Simulation summary

Calculations on Ti2WAl5 [Pmm2] (-2% biaxial strain in the (001) plane) with GGA-PBE yield a density of states within about 0.2 eV of the Fermi level of 0.589 states/eV per atom.

With GGA-PBE, we obtain for OsMgO₃ [R-3, No. 148] a density of states within about 0.2 eV of the Fermi level of 0.450 states/eV per atom, a spin polarisation near the Fermi level of 64.15 % and a largest spin moment on one atom of 0.836 μB.

Calculations on Cu₃PTe₄ [I-42m, No. 121] with r²SCAN yield a density of states within about 0.2 eV of the Fermi level of 0.151 states/eV per atom.

Calculations on SnAuCdLi [F-43m, No. 216] with r²SCAN yield a density of states within about 0.2 eV of the Fermi level of 0.227 states/eV per atom, a mean Fermi velocity of 10.88 10⁵ m/s, an elastic constant C11 of 70.99 GPa, an elastic constant C12 of 71.37 GPa and an elastic constant C44 of 29.26 GPa.

Calculations on Ti₃ZrSi₄ [Pm, No. 6] with r²SCAN yield a density of states within about 0.2 eV of the Fermi level of 0.279 states/eV per atom.

Calculations on Ni₃Co [P6₃/mmc, No. 194] with GGA-PBEsol yield a density of states within about 0.2 eV of the Fermi level of 1.530 states/eV per atom, a spin polarisation near the Fermi level of -78.68 %, a largest spin moment on one atom of 1.745 μB and an energy relative to the R-3m structure of 24.13 meV/atom. Experimentally, Ni3Co (alloy, Fm-3m) has an ordered moment of 1.9 μB (for Co, neutron diffuse scattering).

Calculations on Co3Cu2 [P-3m1] (+3.6% uniaxial strain along [0001]) with r²SCAN yield a density of states within about 0.2 eV of the Fermi level of 0.536 states/eV per atom, a spin polarisation near the Fermi level of -49.28 % and a largest spin moment on one atom of 1.814 μB.

Calculations on 4H-Au [P63/mmc] with revPBE yield a density of states within about 0.2 eV of the Fermi level of 0.302 states/eV per atom and a mean Fermi velocity of 12.99 10⁵ m/s.

Calculations on MnO₂ [I4₁/amd, No. 141] with LDA (remark: not the ground state; doubtful: the average over energy may be far from the value at the Fermi level itself, and can even change the other way) yield a density of states within about 0.2 eV of the Fermi level of 0.198 states/eV per atom and a spin polarisation near the Fermi level of 98.48 %.

Calculations on omega-phase Ti (at 12 GPa) with vdW-DF yield a density of states within about 0.2 eV of the Fermi level of 0.964 states/eV per atom.

With WC, we obtain for CoRu3GeSi3 [Pm] (on the lattice of CoPt3GeSi3) a density of states within about 0.2 eV of the Fermi level of 0.892 states/eV per atom.

With GGA-PBEsol, we obtain for Ir₂W₃Ti₃ [Pmm2, No. 25] (+1.2% biaxial strain in the (001) plane) a density of states within about 0.2 eV of the Fermi level of 0.629 states/eV per atom, an energy relative to the unstrained cell of 7.168 meV/atom and a mean in-plane stress, positive in tension of 6.394 GPa.